{"compound": "monazite-type calcium selenate", "method": "r2SCAN meta-GGA", "volume per atom [Å³/atom]": 13}
{"compound": "Ca2NiRh5B2", "space_group": "P4/mbm", "system": "(311) facet", "method": "DFT (PBEsol)", "E_vac − E_F [eV]": 3.6}
{"compound": "Ag2Sn2Te3", "space_group": "P21/c", "method": "r2SCAN+rVV10", "net magnetic moment μ [μ_B/atom]": 0.0}
{"compound": "Co2ClF3", "space_group": "R-3m", "method": "r2SCAN+U+rVV10", "volume per atom [Å³/atom]": 15}
{"compound": "TiV2O6", "space_group": "Fdd2", "method": "r2SCAN+U", "volume per atom [Å³/atom]": 11}
{"compound": "KAl2TaO6", "space_group": "C2/m", "method": "r2SCAN meta-GGA", "volume per atom [Å³/atom]": 11}
{"compound": "Sc2Pt3Si2", "space_group": "Pbam", "method": "r2SCAN meta-GGA", "lowest Drude plasma frequency in any crystal direction [eV]": 1.15, "highest Drude plasma frequency along any direction [eV]": 2.40, "intraband plasma frequency for a-axis polarisation [eV]": 1.15, "unscreened plasma frequency along b [eV]": 1.89, "c-axis plasma frequency [eV]": 2.40, "rms Fermi velocity [10⁵ m/s]": 3.59}
{"compound": "Al2BiSb", "space_group": "P2", "method": "r2SCAN+rVV10", "calculated density [g/cc]": 5.78, "energy relative to competing phases [meV atom⁻¹]": 85, "cohesive energy of the solid [eV/atom]": 3.24, "density of states at the Fermi level [per eV per atom]": 0.18}
{"compound": "arsenic(III) oxide (As2O3)", "space_group": "Pna21", "method": "HSE06+D3", "net magnetic moment μ [μ_B/atom]": 0.0}
{"compound": "ScSe2", "space_group": "C2/m", "method": "r2SCAN+rVV10", "calculated density [g/cc]": 4.69, "cohesive energy of the solid [eV/atom]": 4.80}
{"compound": "Ni3Pd4Ag", "space_group": "P4/mmm", "method": "r2SCAN meta-GGA", "remark": "the magnetic order is undecided", "net magnetic moment μ [μ_B/atom]": 0.5}
{"compound": "Y2Cu5Bi", "space_group": "Pmm2", "method": "r2SCAN meta-GGA", "volume per atom [Å³/atom]": 19}
{"compound": "Pr2Cd3Sb4", "space_group": "Pc", "method": "a learned potential, harmonic, on a structure that the potential relaxed and DFT didn't", "minimum optical mode frequency at Γ from a machine-learning force field (MLFF, imaginary modes negative) [1/cm]": 15, "MLIP highest zone-center phonon frequency without the non-analytical correction [1/cm]": 199, "phonon ω_min over cell-doubling q (ML potential, < 0 if imaginary) [1/cm]": 15, "MLIP minimum phonon frequency ω_min (negative if imaginary, otherwise 0) [1/cm]": 0, "maximum phonon frequency (machine-learning potential) [1/cm]": 207, "average vibrational frequency calculated with a machine-learned force field [1/cm]": 105}
{"compound": "TiSi2N4", "space_group": "R-3", "method": "r2SCAN meta-GGA", "calculated density [g/cc]": 3.31, "energy relative to competing phases [meV atom⁻¹]": 104, "cohesive energy of the solid [eV/atom]": 6.06}
{"compound": "Cr6Co3NiSi2C2", "space_group": "R-3m", "method": "r2SCAN meta-GGA", "volume per atom [Å³/atom]": 11}
{"compound": "Cr6SbSe5", "space_group": "P-62m", "system": "(11-22) facet", "method": "r2SCAN+rVV10", "surface formation energy [J m⁻²]": 0.8}
{"compound": "RhC2O5", "space_group": "P1", "method": "r2SCAN+rVV10", "theoretical electronic band gap [eV]": 0.0}
{"compound": "magnesium aluminum oxide (MgAl2O4)", "space_group": "Pmn21", "experiment": "MgAl2O4 (Fd-3m): electronic permittivity = 3 (from n squared)", "method": "r2SCAN meta-GGA", "high-frequency dielectric constant ε_∞ (r2SCAN)": 2.59}
{"compound": "Ta19Ir18Cu3", "space_group": "P4/mmm", "method": "r2SCAN meta-GGA", "shear modulus [GPa]": 111, "Young's modulus [GPa]": 293}
{"compound": "GeSb2Po2Te2", "space_group": "R-3m", "method": "r2SCAN+D4", "calculated density [g/cc]": 7.27}
{"compound": "Ca2RhSi", "space_group": "P-1", "method": "r2SCAN meta-GGA", "volume per atom [Å³/atom]": 23}
{"compound": "Mn2AlO2F3", "space_group": "Pca21", "method": "r2SCAN+U", "formation energy [eV/atom]": -2.9}
{"compound": "MnAlSi", "space_group": "Fdd2", "method": "r2SCAN meta-GGA", "K_0 [GPa]": 119}
{"compound": "Ga4VO8", "space_group": "C2/m", "method": "HSE06 hybrid DFT", "Young's modulus E from the HSE06 hybrid functional [GPa]": 215, "G_HSE06 [GPa]": 83, "bulk modulus [GPa]": 179}
{"compound": "Lu2ZrO5", "space_group": "I-4m2", "method": "r2SCAN meta-GGA", "volume per atom [Å³/atom]": 13}
{"compound": "Co2MnO5(OH)", "space_group": "Pmn21", "system": "(001) facet", "method": "r2SCAN meta-GGA", "surface formation energy [J m⁻²]": 1.2}
{"compound": "aluminium sulfide (Al2S3)", "space_group": "I-42d", "experiment": "Al2S3 (α, P61): band gap = 4.1 eV (300 K)", "method": "HSE06 hybrid DFT", "theoretical electronic band gap [eV]": 4.8}
{"compound": "MnNi3", "space_group": "P63/mmc", "experiment": "MnNi3 (Pm-3m): volume = 11.60 Å³/atom (diffraction)", "method": "r2SCAN meta-GGA", "volume per atom [Å³/atom]": 11}
{"compound": "Li3MnAl2NbO7", "space_group": "Pca21", "method": "r2SCAN+U", "K_0 [GPa]": 150}
{"compound": "ZrTiVO6", "space_group": "Pca21", "method": "r2SCAN+U", "formation energy [eV/atom]": -3.2}
{"compound": "Cr2Mn4GeSiC2", "space_group": "Amm2", "method": "r2SCAN meta-GGA", "formation energy [eV/atom]": -0.2}
{"compound": "Cu3BO6", "space_group": "Pnma", "method": "HSE06 hybrid DFT", "theoretical electronic band gap [eV]": 1.6}